* zinc-blende AlN, -3% uniaxial strain along [110], other dimensions held: hybrid DFT (HSE06) calculated smallest direct gap 5.708 eV, energy relative to the unstrained structure 13.40 meV per atom, σ_uniaxial (tensile > 0) -13.99 GPa [measured: AlN (F-43m): smallest direct gap = 5.93 eV (film, spectroscopic ellipsometry)]
* ordered In0.4Al0.6As0.8Sb0.2 in R3m, rhombohedral: SevenNet-l3i5 (machine-learned potential) (remark: without LO-TO splitting) highest-frequency Γ mode without LO–TO splitting 346 1/cm
* CuTi2Ge in P4/mmm, tetragonal, +0.5% biaxial strain in the (001) plane: DFT (PBEsol) (remark: without LO-TO splitting) highest-frequency Γ mode without LO–TO splitting 325 1/cm
* CaO2 in Cmcm, orthorhombic, +1.5% biaxial strain in the (001) plane: AM05 energy relative to the unstrained structure 2.421 meV per atom, average in-plane stress (tensile positive) 1.908 GPa
* ordered Ga0.75Al0.25As0.5Sb0.5 in Pmm2, orthorhombic, +1.6% biaxial strain in the (100) plane, other dimensions held: DFT (PBEsol) (remark: without LO-TO splitting) highest-frequency Γ mode without LO–TO splitting 334 1/cm
* ordered Mg0.25Cd0.25Zn0.5Se in R3m, rhombohedral: MACE-MPA-0 (machine-learned potential) (remark: without LO-TO splitting) highest-frequency Γ mode without LO–TO splitting 286 1/cm
* ScRu3C in Pm-3m: SOGGA V/N 13.0 Å³ per atom
* MnBa2TeO6 in Fm-3m, cubic: HSE12s (remark: not the ground state) V/N 13.7 Å³ per atom [measured: volume = 13.91 Å³/atom (diffraction)]
* AlHfZrC in P-3m1, trigonal: DFT (PBEsol) K_0 138 GPa
* Hg3BeS2Se2 in Fmm2, orthorhombic, +1% biaxial strain in the (001) plane: hybrid DFT (HSE06) V/N 24.1 Å³ per atom
* BaCaZn2Ge2 in P-3m1: vdW-DF3-opt2 density of states within about 0.2 eV of the Fermi energy 0.209 states/eV per atom
* Hf4ZnSnN2 in P-6m2: hybrid DFT (HSE06) calculated VBM–CBM gap 0.00 eV
* Mg2CuGaSe4 in I-42m, +0.8% uniaxial strain along [110]: DFT (r2SCAN) energy relative to the unstrained structure 0.316 meV per atom, σ_uniaxial (tensile > 0) 0.520 GPa
* Hf3TaNb2Au2 in I4mm: DFT (r2SCAN) enthalpy of formation -0.23 eV atom⁻¹
* SnO2 in I-4: GW (G0W0 from r2SCAN) calculated VBM–CBM gap 4.82 eV [measured: SnO2 (phase not stated): band gap = 3.5 eV (approximate value, undoped n-type)]
* VIr2Zn in P4/mmm, +2% biaxial strain in the (001) plane: hybrid DFT (HSE06) V/N 13.9 Å³ per atom
* HfTlS2Cl in P21/m, monoclinic, +3% uniaxial strain along [010], other dimensions held: hybrid DFT (HSE06) calculated smallest direct gap 2.289 eV
* ZrTaRu2 in P4/mmm: hybrid DFT (HSE06) stiffness matrix element C13 163.8 GPa, stiffness matrix element C33 295.7 GPa, stiffness matrix element C44 78.49 GPa, isotropic Poisson ratio (VRH) 0.319, aggregate compressional wave velocity V_P 5.389 km/s, v_t (polycrystal) 2.780 km/s
* Ac2NOBr in P3m1, trigonal: r2SCAN+D3(BJ)-ATM mean high-frequency relative permittivity 4.668, isotropically averaged refractive index n(λ → ∞) 2.160
* Al2AgNaS4 in I-4, tetragonal, +2% biaxial strain in the (001) plane, other dimensions held: HISS calculated smallest direct gap 4.308 eV, energy relative to the unstrained structure 6.784 meV per atom, average in-plane stress (tensile positive) 2.369 GPa
* ordered AlP0.5As0.5 in P-4m2, tetragonal: DFT-LDA V/N 21.4 Å³ per atom
* ordered Cd0.25Zn0.75Se0.5Te0.5 in Pm, monoclinic, -1.2% biaxial strain in the (010) plane: DFT (r2SCAN) energy relative to the unstrained structure 2.409 meV per atom, average in-plane stress (tensile positive) -1.195 GPa
* SnHgSe in Cmme, orthorhombic, at 4.5 GPa: DFT (r2SCAN) V/N 24.6 Å³ per atom
* Ir2LiGe2 in I4/mmm, tetragonal: DFT (PBEsol) V/N 16.9 Å³ per atom